DFT results

We ran r²SCAN on OsTe2 in Pnnm (at 600 K) and found that its lattice thermal conductivity (a) is 13 W/(m K), its lattice thermal conductivity (b) is 12 W/(m K) and its lattice thermal conductivity (c) is 19 W/(m K).
When calcium sulfite in No. 14 (evaluated at temperature T = 300 K) is calculated with r²SCAN, the lattice thermal conductivity (a) is 2.4 W/(m K), the lattice thermal conductivity (b) is 3.8 W/(m K) and the lattice thermal conductivity (c) is 3.5 W/(m K).
We ran r²SCAN on monoclinic Nb6C5 in C2/m (at 600 K) (remark: metallic, and in good metals electrons carry most of the heat; by r2SCAN, their part is 21 W/(m K) at 300 K; the lattice part leaves out scattering by electrons, so may be too high) and found that its lattice thermal conductivity is 22 W/(m K), its isotopically pure lattice thermal conductivity is 23 W/(m K), its lattice thermal conductivity in 100 nm grains is 14 W/(m K), its lattice thermal diffusivity is 7.2 mm²/s, its isochoric heat capacity is 3.11 MJ/(m³ K) and its heat capacity weighted anharmonic linewidth percent of frequency is 0.46.
We ran r2SCAN+rVV10 on germanium selenide in No. 166 (evaluated at temperature T = 300 K) and found that its lattice thermal conductivity is 5.5 W/(m K), its isotopically pure lattice thermal conductivity is 5.6 W/(m K), its lattice thermal conductivity in 100 nm grains is 3.9 W/(m K), its lattice thermal diffusivity is 3.3 mm²/s, its isochoric heat capacity is 1.67 MJ/(m³ K) and its heat capacity weighted anharmonic linewidth percent of frequency is 1.6. As measured, GeSe (Pnma) has a thermal conductivity of 1.8 W/(m K) (polycrystal, 300 K).
When Tl2Nb6VCl18 in R-3 (at 300 K) is calculated with r2SCAN+U, the lattice thermal conductivity is 0.37 W/(m K), the isotopically pure lattice thermal conductivity is 0.39 W/(m K), the lattice thermal conductivity in 100 nm grains is 0.35 W/(m K), the lattice thermal diffusivity is 0.23 mm²/s, the isochoric heat capacity is 1.66 MJ/(m³ K) and the heat capacity weighted anharmonic linewidth percent of frequency is 3.2.
When holmium monosilicate in No. 14 (evaluated at temperature T = 300 K) is calculated with r²SCAN, the lattice thermal conductivity is 2.6 W/(m K), the isotopically pure lattice thermal conductivity is 2.6 W/(m K), the lattice thermal conductivity in 100 nm grains is 2.1 W/(m K), the lattice thermal diffusivity is 1.1 mm²/s, the isochoric heat capacity is 2.45 MJ/(m³ K) and the heat capacity weighted anharmonic linewidth percent of frequency is 2.5.
We ran r²SCAN on iron diarsenide in No. 58 (evaluated at temperature T = 600 K) and found that its lattice thermal conductivity (a) is 17 W/(m K), its lattice thermal conductivity (b) is 16 W/(m K) and its lattice thermal conductivity (c) is 19 W/(m K).
When CeNF in No. 129 (evaluated at temperature T = 600 K) is calculated with r²SCAN, the lattice thermal conductivity (a) is 5.0 W/(m K), the lattice thermal conductivity (b) is 5.0 W/(m K) and the lattice thermal conductivity (c) is 2.5 W/(m K).
When YGeF7 in No. 14 (evaluated at temperature T = 300 K) is calculated with r²SCAN, the lattice thermal conductivity (a) is 3.2 W/(m K), the lattice thermal conductivity (b) is 3.1 W/(m K) and the lattice thermal conductivity (c) is 3.2 W/(m K).
When double perovskite IrLuSr2O6 (evaluated at temperature T = 600 K) is calculated with r²SCAN, the lattice thermal conductivity (a) is 2.0 W/(m K), the lattice thermal conductivity (b) is 2.1 W/(m K) and the lattice thermal conductivity (c) is 2.1 W/(m K).
We ran r2SCAN+rVV10 on Zn3TeSe2 in No. 9 (evaluated at temperature T = 300 K) and found that its lattice thermal conductivity is 11 W/(m K), its isotopically pure lattice thermal conductivity is 12 W/(m K), its lattice thermal conductivity in 100 nm grains is 5.2 W/(m K), its lattice thermal diffusivity is 6.9 mm²/s, its isochoric heat capacity is 1.63 MJ/(m³ K) and its heat capacity weighted anharmonic linewidth percent of frequency is 1.0.
We ran r2SCAN+U on V3CrZn2O8 in No. 148 (evaluated at temperature T = 600 K) and found that its lattice thermal conductivity (a) is 11 W/(m K), its lattice thermal conductivity (b) is 11 W/(m K) and its lattice thermal conductivity (c) is 11 W/(m K).
We ran r²SCAN on TbWB4 in Pbam (at 600 K) and found that its lattice thermal conductivity is 15 W/(m K), its isotopically pure lattice thermal conductivity is 16 W/(m K), its lattice thermal conductivity in 100 nm grains is 8.3 W/(m K), its lattice thermal diffusivity is 4.5 mm²/s, its isochoric heat capacity is 3.44 MJ/(m³ K) and its heat capacity weighted anharmonic linewidth percent of frequency is 0.95.
When SmLiP4O12 in No. 15 (evaluated at temperature T = 600 K) is calculated with r²SCAN, the lattice thermal conductivity (a) is 1.9 W/(m K), the lattice thermal conductivity (b) is 1.9 W/(m K) and the lattice thermal conductivity (c) is 1.7 W/(m K).
When KPrO2 in R-3m (at 300 K) is calculated with r²SCAN, the lattice thermal conductivity (a) is 7.4 W/(m K), the lattice thermal conductivity (b) is 7.4 W/(m K) and the lattice thermal conductivity (c) is 2.9 W/(m K).
We ran r2SCAN+rVV10 on copper gallium telluride in No. 160 (evaluated at temperature T = 300 K) (remark: metallic, and in good metals electrons carry most of the heat; the lattice part leaves out scattering by electrons, so may be too high) and found that its lattice thermal conductivity is 9.6 W/(m K), its isotopically pure lattice thermal conductivity is 9.8 W/(m K), its lattice thermal conductivity in 100 nm grains is 4.8 W/(m K), its lattice thermal diffusivity is 6.5 mm²/s, its isochoric heat capacity is 1.47 MJ/(m³ K) and its heat capacity weighted anharmonic linewidth percent of frequency is 1.6. As measured, CuGaTe2 (I-42d) has a thermal conductivity of 5.5 W/(m K) (polycrystal, 97% dense, 300 K, absolute steady-state method).
We ran r²SCAN on CdCu2SiS4 in No. 31 (evaluated at temperature T = 300 K) and found that its lattice thermal conductivity (a) is 4.2 W/(m K), its lattice thermal conductivity (b) is 3.2 W/(m K) and its lattice thermal conductivity (c) is 4.2 W/(m K).
We ran r2SCAN+U on RhNiY2O6 in No. 14 (evaluated at temperature T = 600 K) and found that its lattice thermal conductivity is 2.8 W/(m K), its isotopically pure lattice thermal conductivity is 2.8 W/(m K), its lattice thermal conductivity in 100 nm grains is 2.3 W/(m K), its lattice thermal diffusivity is 0.81 mm²/s, its isochoric heat capacity is 3.46 MJ/(m³ K) and its heat capacity weighted anharmonic linewidth percent of frequency is 4.3.
When AlYTeO6 in No. 163 (evaluated at temperature T = 300 K) is calculated with r²SCAN, the lattice thermal conductivity (a) is 13 W/(m K), the lattice thermal conductivity (b) is 13 W/(m K) and the lattice thermal conductivity (c) is 9.9 W/(m K).
We ran r2SCAN+rVV10 on cadmium bromide in No. 166 (evaluated at temperature T = 300 K) and found that its lattice thermal conductivity is 1.8 W/(m K), its isotopically pure lattice thermal conductivity is 1.8 W/(m K), its lattice thermal conductivity in 100 nm grains is 1.4 W/(m K), its lattice thermal diffusivity is 1.2 mm²/s, its isochoric heat capacity is 1.41 MJ/(m³ K) and its heat capacity weighted anharmonic linewidth percent of frequency is 4.4.
We ran r²SCAN on ordered GaAs0.875P0.125 in No. 216 (evaluated at temperature T = 600 K) and found that its lattice thermal conductivity is 16 W/(m K), its isotopically pure lattice thermal conductivity is 16 W/(m K), its lattice thermal conductivity in 100 nm grains is 7.4 W/(m K), its lattice thermal diffusivity is 8.7 mm²/s, its isochoric heat capacity is 1.81 MJ/(m³ K) and its heat capacity weighted anharmonic linewidth percent of frequency is 1.3.
We ran r²SCAN on AuLi3O3 in No. 136 (evaluated at temperature T = 300 K) and found that its lattice thermal conductivity (a) is 7.1 W/(m K), its lattice thermal conductivity (b) is 7.1 W/(m K) and its lattice thermal conductivity (c) is 5.2 W/(m K).
We ran r2SCAN+U on VAl2MgO6 in No. 1 (evaluated at temperature T = 300 K) and found that its lattice thermal conductivity (a) is 14 W/(m K), its lattice thermal conductivity (b) is 12 W/(m K) and its lattice thermal conductivity (c) is 13 W/(m K).
We ran r2SCAN+rVV10 on Cd4SeS3 in Pmn21 (at 300 K) and found that its lattice thermal conductivity is 6.1 W/(m K), its isotopically pure lattice thermal conductivity is 6.2 W/(m K), its lattice thermal conductivity in 100 nm grains is 2.8 W/(m K), its lattice thermal diffusivity is 4.1 mm²/s, its isochoric heat capacity is 1.50 MJ/(m³ K) and its heat capacity weighted anharmonic linewidth percent of frequency is 1.6.
We ran r2SCAN+U on Ti3Cr2Ca3O12 in No. 230 (evaluated at temperature T = 600 K) and found that its lattice thermal conductivity is 3.1 W/(m K), its isotopically pure lattice thermal conductivity is 3.1 W/(m K), its lattice thermal conductivity in 100 nm grains is 2.6 W/(m K), its lattice thermal diffusivity is 0.97 mm²/s, its isochoric heat capacity is 3.15 MJ/(m³ K) and its heat capacity weighted anharmonic linewidth percent of frequency is 3.8.
When TaAg3Se2S2 in No. 35 (evaluated at temperature T = 300 K) is calculated with r2SCAN+rVV10, the lattice thermal conductivity is 1.4 W/(m K), the isotopically pure lattice thermal conductivity is 1.4 W/(m K), the lattice thermal conductivity in 100 nm grains is 0.94 W/(m K), the lattice thermal diffusivity is 1.0 mm²/s, the isochoric heat capacity is 1.38 MJ/(m³ K) and the heat capacity weighted anharmonic linewidth percent of frequency is 3.4.
When Li4WO5 in P-1 (at 300 K) is calculated with r²SCAN, the lattice thermal conductivity (a) is 2.7 W/(m K), the lattice thermal conductivity (b) is 2.1 W/(m K) and the lattice thermal conductivity (c) is 2.3 W/(m K).
We ran r2SCAN+rVV10 on Sr6SeS5 in No. 12 (evaluated at temperature T = 600 K) and found that its lattice thermal conductivity is 4.0 W/(m K), its isotopically pure lattice thermal conductivity is 4.0 W/(m K), its lattice thermal conductivity in 100 nm grains is 2.6 W/(m K), its lattice thermal diffusivity is 2.7 mm²/s, its isochoric heat capacity is 1.47 MJ/(m³ K) and its heat capacity weighted anharmonic linewidth percent of frequency is 2.6.
We ran r2SCAN+rVV10 on ordered Sr0.625Ca0.375Te in No. 166 (evaluated at temperature T = 300 K) and found that its lattice thermal conductivity (a) is 5.5 W/(m K), its lattice thermal conductivity (b) is 5.5 W/(m K) and its lattice thermal conductivity (c) is 6.4 W/(m K).
We ran r2SCAN+U on V2Mn2BaO8 in No. 142 (evaluated at temperature T = 600 K) and found that its lattice thermal conductivity is 1.3 W/(m K), its isotopically pure lattice thermal conductivity is 1.3 W/(m K), its lattice thermal conductivity in 100 nm grains is 1.2 W/(m K), its lattice thermal diffusivity is 0.45 mm²/s, its isochoric heat capacity is 2.88 MJ/(m³ K) and its heat capacity weighted anharmonic linewidth percent of frequency is 5.7.
We ran r2SCAN+rVV10 on half-Heusler BiPdCe (evaluated at temperature T = 300 K) and found that its lattice thermal conductivity is 4.0 W/(m K), its isotopically pure lattice thermal conductivity is 4.0 W/(m K), its lattice thermal conductivity in 100 nm grains is 2.8 W/(m K), its lattice thermal diffusivity is 2.6 mm²/s, its isochoric heat capacity is 1.53 MJ/(m³ K) and its heat capacity weighted anharmonic linewidth percent of frequency is 1.0.
When Al2PbS4 in No. 66 (evaluated at temperature T = 300 K) is calculated with r²SCAN, the lattice thermal conductivity is 1.2 W/(m K), the isotopically pure lattice thermal conductivity is 1.3 W/(m K), the lattice thermal conductivity in 100 nm grains is 1.2 W/(m K), the lattice thermal diffusivity is 0.81 mm²/s, the isochoric heat capacity is 1.54 MJ/(m³ K) and the heat capacity weighted anharmonic linewidth percent of frequency is 5.6.